Computed values

compound & space group & case & method & remark & result & lab value \\
\hline
Cs2Rb2HgSb2 & R-3m, #166 & (0001) in-plane biaxial strain of -2% & PBEsol+D3 & - & hole effective mass (harmonic mean over directions) 1.149 mₑ & - \\
TiVPb2S8 & P-3m1, #164 & using the TiVSn2S8 cell parameters & DFT (r2SCAN) & - & net magnetic moment μ 0.08 μB/atom & - \\
Mg5HgS4Se2 & P3m1, #156 & -4.5% biaxial (11-20) strain at constant perpendicular cell length & DFT (r2SCAN) & - & electron band mass 0.28 mₑ & - \\
V2Co3Cu & Amm2, #38 & - & DFT (PBEsol) & - & density 8.459 g/cm^3; average nearest-neighbor distance 2.377 Å; a-axis lattice constant 4.133 Å; lattice parameter b 4.125 Å; c 7.880 Å; mean Cu-site bond distance (CN = 12) 2.563 Å & - \\
InGaAs2 & R-3m, #166 & (11-20) in-plane biaxial strain of +1.5% & DFT (r2SCAN) & - & c 19.38 Å; density 6.533 g/cm^3; average nearest-neighbor distance 2.707 Å; min. As–1NN distance 2.660 Å; distance from arsenic to the furthest atom in its first coordination sphere 2.858 Å; (11-20) out-of-plane strain -1.364 % & - \\
CdAlPS & R3m, #160 & - & DFT (PBEsol) & - & θD from the mean sound velocity 337.4 K & - \\
InYAl2N4 & P3m1, #156 & - & DFT (LDA) & - & average volume per atom 13.1 Å³/atom & - \\
Nb5Ag2 & I4/mmm, #139 & (110) in-plane biaxial strain of -2.4% & PET-OMat-S (machine-learned potential) & - & average volume per atom 17.8 Å³/atom & - \\
Ti8Ir3Ag & P4/mmm, #123 & using the Ti8Co3Ag cell parameters & DFT (LDA) & - & DOS near EF (about ±0.4 eV) 0.496 states/eV per atom & - \\
BaPtBiO6 & P-31m, #162 & - & rSCAN & doubtful: it includes the strain energy of another functional's geometry & formation enthalpy -1.33 eV/atom & - \\
Li2Ti7Nb6O30 & P3, #143 & under uniaxial strain of -1.5% in the [1-100] direction & SCAN+rVV10 & doubtful & electron band mass 2.29 mₑ & - \\
Sb4SSeTe4 & - & 2D slab, uniaxial strain εxx = -2%, x ∥ shortest lattice vector & HSE06@PBE & doubtful & CBM depth below vacuum 3.86 eV & - \\
V2O5 & Pnma, #62 & - & DFT (PBEsol) & doubtful: two programs disagree under PBEsol & reflectance at 589 nm 20.66 %; refractive index at 589 nm 2.666; refractive index at 193 nm 2.061; extinction coefficient κ (λ = 193 nm) 1.330 & V2O5 (Pmmn): refractive index = 2.42 \\
PtCoNi2Si8 & R-3m, #166 & P = 6 GPa & HSE03 & - & average volume per atom 13.1 Å³/atom & - \\
AgSe & I4/m & +2.4% uniaxial strain along [001], other dimensions held & TASK & - & computed band-gap energy 0.00 eV & - \\
PtCu3 & P4/nmm, #129 & (001) in-plane biaxial strain of -1.2% & DFT (PBEsol) & - & DOS near EF (about ±0.2 eV) 0.521 states/eV per atom; ⟨σ∥⟩ (tension positive) -1.609 GPa & - \\
tetradymite-type Bi2Te2Se & R-3m & +1.5% uniaxial strain along [1-100] & GFN1-xTB (tight binding) & - & strain energy 0.671 meV/atom; σ (uniaxial, tension positive) 0.517 GPa & - \\
Pt3CuNi4 & Pmm2, #25 & - & MACE-MPA-0 (machine-learned potential) & without LO-TO splitting & highest-frequency Γ mode without LO–TO splitting 231 cm-1 & - \\
Mg6Pt2Ag & P-3m1, #164 & - & DFT (r2SCAN) & - & DOS near EF (about ±0.2 eV) 0.338 states/eV per atom & - \\
CdZn5STe3Se2 & Pm, #6 & - & DFT (PBEsol) & - & hole effective mass (harmonic mean over directions) 0.218 mₑ & - \\
Co2FeSi & Pm-3m & - & DFT (PBEsol) & - & net magnetic moment μ 1.18 μB/atom & Co2FeSi (L2_1 Heusler, Fm-3m): saturation moment per atom = 1.492 μB (5 K, SQUID magnetometry) \\
BaRuGa6 & P4/mmm & - & hybrid DFT (HSE06) & - & DOS near EF (about ±0.2 eV) 0.324 states/eV per atom & - \\
C9H3BCl4F2N2 & P-1, #2 & P = 3 GPa & r²SCAN+D3(BJ) & - & distance from nitrogen to the furthest atom in its first coordination sphere 1.557 Å; change in cell volume -15.14 % & - \\
Rh6Pt & C2/m, #12 & uniaxial strain ∥ [010]: +1.6%, transverse dimensions constant & DFT (r2SCAN) & - & average nearest-neighbor distance 2.677 Å; min. Rh–1NN distance 2.663 Å; distance from rhodium to the furthest atom in its first coordination sphere 2.753 Å & - \\